Computed values

## NaNb3O5F6 (space group P6322), (0001) surface
r2SCAN meta-GGA results
ionization potential: 6.62 eV

## Be₂Al₃BS₈ (space group P1, no. 1)
HSE06 hybrid DFT results
computed Eg (direct): 3.92 eV

## pyrite-type iron(II) fluoride
r2SCAN meta-GGA results
remark: the magnetic order is undecided
maximum local magnetic moment: 3.41 Bohr magnetons
spontaneous magnetization: 0.00 T
observed: FeF2 (P42/mnm): ordered moment = 4.05 μB (for Fe, at a low temperature); FeF2 (amorphous): saturation moment per atom = 1.3 μB (film, approximate; saturated at high field, below 21 K, magnetization)

## BiP (bismuth phosphide) (space group Pnma, no. 62)
HSE06+D3 results
ρ_calc: 8.50 g/cm3
ΔE vs. competing phases: 96 meV atom⁻¹

## AgBe₃AlO₅ (space group R-3m, no. 166)
HSE06 hybrid DFT results
computed Eg (direct): 4.11 eV

## LiBaSr₄SbTe₄ (space group P4/nmm, no. 129), temperature: 300
Boltzmann equation in PET-MAD, on a structure that the potential relaxed and DFT didn't results
mean LTC at room temperature (phonon Boltzmann equation, machine-learned force field): 4.26 W/mK
lattice contribution to the thermal conductivity at room temperature, maximum over all directions (Boltzmann transport, machine-learnt potential): 5.03 W/mK
smallest principal value of the MLIP-based BTE lattice thermal conductivity tensor at room temperature: 2.73 W/mK
lattice thermal conductivity anisotropy ratio κ_max/κ_min at room temperature (BTE, machine-learned potential): 1.84
average lattice thermal conductivity without isotope scattering at room temperature from the Boltzmann transport equation with a machine-learned interatomic potential: 4.34 W/mK
MLIP-BTE average phonon linewidth normalized by frequency at room temperature: 1.29 %

## MgHgSn (space group F-43m, no. 216)
r²SCAN+rVV10 results
compression modulus: 47 GPa

## Li5CuO3 (space group P3m1)
r²SCAN+U, harmonic results
softest zone-centre optic mode frequency (r²SCAN+U, negative when imaginary): 132 cm^-1
r2SCAN+U maximum zone-center phonon frequency without the nonanalytic correction: 649 cm^-1
min ωph(q) over cell-doubling q (r2SCAN+U, < 0 if imaginary): -66 cm^-1
frequency of the most unstable phonon mode from r²SCAN+U (negative, or 0 if all modes are stable): -66 cm^-1
highest lattice vibrational frequency from r2SCAN with a Hubbard U correction: 704 cm^-1

## MgCuAs (space group I-4c2, no. 120), temperature: 600, bands: hse06, doping: 21
Boltzmann transport at a constant relaxation time (r²SCAN's bands fitted to HSE06's, with spin-orbit coupling) results
n-type Seebeck coefficient S (CRTA, n = 10²¹ cm⁻³, T = 600 K): -69 uV/K
electron conductivity effective mass at n = 10²¹ cm⁻³ and 600 K: 0.54 mₑ
Fermi surface complexity factor at an electron concentration of 10²¹ cm⁻³ and 600 K: 3.3
maximum n-type power factor at 600 K (τ = 10 fs): 12.1 μW/(cm K²)
peak thermoelectric power factor (PF) for electrons along the most favorable axis at 600 K with a constant relaxation time of 10 fs: 15.4 μW/(cm K²)
n-type power factor anisotropy at 600 K (best-axis peak over worst-axis value at the same doping): 1.4

## Cu5O2(PO4)2 (space group P-1)
r²SCAN+U results
net spin moment: 0.00 μ_B/atom

## FeSn₂GeS₄ (space group P1, no. 1)
r2SCAN meta-GGA results
net spin moment: 0.00 μ_B/atom

## LuPt₂CdBi₂ (space group I-42d, no. 122)
r²SCAN+rVV10 results
net spin moment: 0.00 μ_B/atom

## Ir₂Si(311) slab (space group Fm-3m, no. 225)
r2SCAN meta-GGA results
surface energy per unit area: 2.40 J/m²

## Bi₄CuGeIr₇Te₃Se₈ (space group R3, no. 146)
r2SCAN meta-GGA results
heat of formation: -0.33 eV/atom

## FeAl₃N₄ (space group P6₃mc, no. 186)
r2SCAN meta-GGA results
maximum local magnetic moment: 3.60 Bohr magnetons
spontaneous magnetization: 0.00 T
magnetic energy difference ΔE = E_other − EFM (lowest-energy other order): -41 meV per magnetic atom

## LiHf₃N₄ (space group Pm-3m, no. 221)
r2SCAN meta-GGA results
width of the transparency window above the lowest plasmon: 0.75 eV
photon-energy span of the hyperbolic band: 0.00 eV
chroma C*: 28
L*: 34
a* (CIE 1976 L*a*b*): -1
CIELAB b*: -28